First-principles data

When the neutral V_Mo defect (site 1 of 3) in monoclinic Mo3Re2S10 (molybdenum rhenium sulfide) [Cm, #8] (30 atoms per supercell) is calculated with r2SCAN-L (remark: doubtful: the average over energy may be far from the value at the Fermi level itself, and can even change the other way), the density of states within about 0.4 eV of the Fermi level is 0.293 states/eV per atom.
We ran DFT-r2SCAN on the Ag_As defect in cubic Cu3AsS4 [P-43m, #215] (substituted fraction x = 1/4) and found that its density of states within about 0.4 eV of the Fermi level is 0.528 states/eV per atom.
When Fe5Sn [P2/m] is calculated with SOGGA, the density of states within about 0.4 eV of the Fermi level is 0.883 states/eV per atom, the spin polarisation near the Fermi level is -0.22 % and the largest spin moment on one atom is 2.446 μB.
When orthorhombic Al6Mn is calculated with HISS, the density of states within about 0.4 eV of the Fermi level is 0.199 states/eV per atom.
When the Lu_Sc defect in rhombohedral ScHCl [R-3m, #166] (substituted fraction x = 1/8) is calculated with rVV10, the density of states within about 0.4 eV of the Fermi level is 0.273 states/eV per atom.
We ran r2SCAN+D3(BJ) on the neutral V_Ca defect in monoclinic Ca-Pd-Au compound CaPdAu [C2/m, #12] (36 atoms per supercell) and found that its density of states within about 0.4 eV of the Fermi level is 0.341 states/eV per atom.
We ran DFT-r2SCAN on a neutral O interstitial in WSi4C5 [R3m] (40-atom cell) and found that its density of states within about 0.4 eV of the Fermi level is 0.137 states/eV per atom.
We ran DFT-r2SCAN on the Sc_Ca defect in tetragonal CaPd4P2 (calcium palladium phosphide) [P42/mnm, #136] (substituted fraction x = 1/4) and found that its density of states within about 0.4 eV of the Fermi level is 0.509 states/eV per atom.
We ran DFT-PBEsol on the Ti_Sc defect in orthorhombic Sc-Pt-Ga compound ScPtGa [Pnma, #62] (substituted fraction x = 1/8) and found that its density of states within about 0.4 eV of the Fermi level is 0.514 states/eV per atom.
When the Cl_Te defect in hexagonal ordered ScTe0.5Se0.5 [P63/mmc, #194] (substituted fraction x = 1/8) is calculated with OFR2, the density of states within about 0.4 eV of the Fermi level is 0.531 states/eV per atom.
When monoclinic V-Pd-Ni-Ag compound V6Pd3NiAg2 [C2/m, #12] is calculated with optB86b-vdW, the density of states within about 0.4 eV of the Fermi level is 1.070 states/eV per atom.
When Zn substituting for Ga in Mg2RuGa3 [R-3m] (1 in 12) is calculated with DFT (LDA), the density of states within about 0.4 eV of the Fermi level is 0.396 states/eV per atom.
We ran DFT-PBEsol on the F_N defect in InZr2N MAX phase (substituted fraction x = 1/8) and found that its density of states within about 0.4 eV of the Fermi level is 0.444 states/eV per atom.
We ran vdW-DF-C09 on Zr3TiN4 [I4/mmm] and found that its density of states within about 0.4 eV of the Fermi level is 0.398 states/eV per atom.
We ran DFT-r2SCAN on the neutral Ga_Ir defect in tetragonal Ba-Ir-Ga compound BaIrGa6 [P4/mmm, #123] (32 atoms per supercell) and found that its density of states within about 0.4 eV of the Fermi level is 0.324 states/eV per atom.
When Ti4NiGe3 [I4/mcm] is calculated with DFT-HSE06, the density of states within about 0.4 eV of the Fermi level is 0.429 states/eV per atom, the spin polarisation near the Fermi level is -3.44 % and the largest spin moment on one atom is 0.707 μB.
We ran rev-vdW-DF2 on the Ba_Nb defect in delta′-niobium mononitride [P63/mmc, #194] (substituted fraction x = 1/24) and found that its density of states within about 0.4 eV of the Fermi level is 0.255 states/eV per atom.
When orthorhombic Ba2TaRuO6 (barium tantalum ruthenium oxide) [Cmmm, #65] is calculated with DFT (LDA), the density of states within about 0.4 eV of the Fermi level is 0.282 states/eV per atom and the largest spin moment on one atom is 0.000 μB.
We ran DFT-HSE06 on the P_Se defect (site 2 of 3) in triclinic ordered PtSe1.2Te0.8 [P-1, #2] (substituted fraction x = 1/12) and found that its density of states within about 0.4 eV of the Fermi level is 0.184 states/eV per atom.
When H-phase AlTi2C is calculated with DFT-PBEsol, the density of states within about 0.4 eV of the Fermi level is 0.388 states/eV per atom.
We ran DFT-PBEsol on tetragonal Zr-Cu-Zn compound Zr2Cu2Zn [P4/mbm, #127] and found that its density of states within about 0.4 eV of the Fermi level is 0.916 states/eV per atom.
When the Lu_Y defect (next to 3 S, 1 Se and 2 Si) in monoclinic Y4SiSeS2 [P2/m, #10] (substituted fraction x = 1/16) is calculated with r2SCAN+SOC, the density of states within about 0.4 eV of the Fermi level is 0.313 states/eV per atom.
When the Zn_Au defect (site 2 of 5) in hexagonal Pt-Au compound PtAu15 [P-6m2, #187] (6.67% Zn doping) is calculated with DFT-HSE06, the density of states within about 0.4 eV of the Fermi level is 0.249 states/eV per atom.
We ran PBEsol+SOC on zircon-type neodymium chromate(V) and found that its density of states within about 0.4 eV of the Fermi level is 1.188 states/eV per atom, its largest spin moment on one atom is 2.830 μB and its largest orbital moment on one atom, in size is 2.640 μB. Experiment gives it an ordered moment of 0.66 μB (for Cr, at 2 K, by neutron diffraction, on a powder).
When the neutral v_K defect in cubic K2VBr6 (potassium vanadium bromide) [Fm-3m, #225] (36 atoms per supercell) is calculated with mBEEF, the density of states within about 0.4 eV of the Fermi level is 0.408 states/eV per atom, the spin polarisation near the Fermi level is 82.84 %, the net spin moment of the cell is 3 μB and the largest spin moment on one atom is 1.097 μB.
We ran DFT-r2SCAN on triclinic ZrTi2V3C6 (zirconium titanium vanadium carbide) [P-1, #2] and found that its density of states within about 0.4 eV of the Fermi level is 0.396 states/eV per atom.
When monoclinic Rh-Pt-Ga compound Rh6PtGa [C2/m, #12] is calculated with r2SCAN+rVV10, the density of states within about 0.4 eV of the Fermi level is 1.162 states/eV per atom.
We ran DFT-HSE06 on the neutral V_Nb defect in tetragonal ordered NbW0.5Mo0.5 [P4/mmm, #123] (32 atoms per supercell) and found that its density of states within about 0.4 eV of the Fermi level is 0.613 states/eV per atom.
When the Cr_Ta defect in L12 Rh3Ta (substituted fraction x = 1/8) is calculated with DFT-r2SCAN, the density of states within about 0.4 eV of the Fermi level is 0.623 states/eV per atom.
We ran WC on tetragonal Ta4Mo3WN4 (tantalum molybdenum tungsten nitride) [I4mm, #107] and found that its density of states within about 0.4 eV of the Fermi level is 0.239 states/eV per atom.
When Nb3VN4 [P3m1] is calculated with vdW-DF-cx, the density of states within about 0.4 eV of the Fermi level is 0.504 states/eV per atom.
We ran DFT-r2SCAN on a neutral Sn vacancy in ZrRu2Sn [Fm-3m] (32-atom cell) and found that its density of states within about 0.4 eV of the Fermi level is 0.581 states/eV per atom.